DFT results

Sc3SbSe2 in Immm, No. 71, at a pressure of 0.5 GPa
functional: PBEsol
volume per atom: 21.1 Å³ per atom

SrSnO3 in Imma, No. 74
functional: r2SCAN+D3(BJ)
volume per atom: 13.1 Å³ per atom
measured: SrSnO3 (Pnma): volume = 13.07 Å³/atom (diffraction)

cubic BaSnO3
functional: BEEF-vdW
volume per atom: 14.7 Å³ per atom
measured: volume = 13.87 Å³/atom (diffraction)

Ta5W in C2/m, No. 12
functional: r2SCAN
DOS within ~0.2 eV of E_F: 1.063 states/eV per atom

ordered HgSe0.4Te0.6 in R3m, No. 160
functional: PBEsol
second-order elastic constant C44: 12.06 GPa
ν (Hill average): 0.360
longitudinal sound speed in the polycrystalline material: 2.816 km s⁻¹
shear sound speed (polycrystalline): 1.315 km s⁻¹
Debye temperature from elastic constants: 138.6 K

Ca2Ni3Au in R-3m, No. 166
functional: r2SCAN+rVV10
E_f: -0.27 eV/atom

LaYCo in Immm, at 6 GPa
functional: r2SCAN
volume per atom: 23.2 Å³ per atom

Hf2Zr2TiCrN6 in C2, No. 5
functional: r2SCAN+rVV10
remark: not the ground state
total magnetic moment per atom: 0.27 μB per atom

Co7Al in Fm-3m, No. 225
functional: optB88-vdW
volume per atom: 11.0 Å³ per atom

ordered Hg0.2Zn0.8S in I-4m2, No. 119
functional: HSE06
E_f: -0.82 eV/atom

WInO4 in Cmmm
functional: TPSS
E_f: -1.77 eV/atom

SrTiO3 in P2_1/m, No. 11
functional: HSE06
calculated bandgap energy: 5.76 eV
measured: SrTiO3 (cubic perovskite, Pm-3m): band gap = 3.25 eV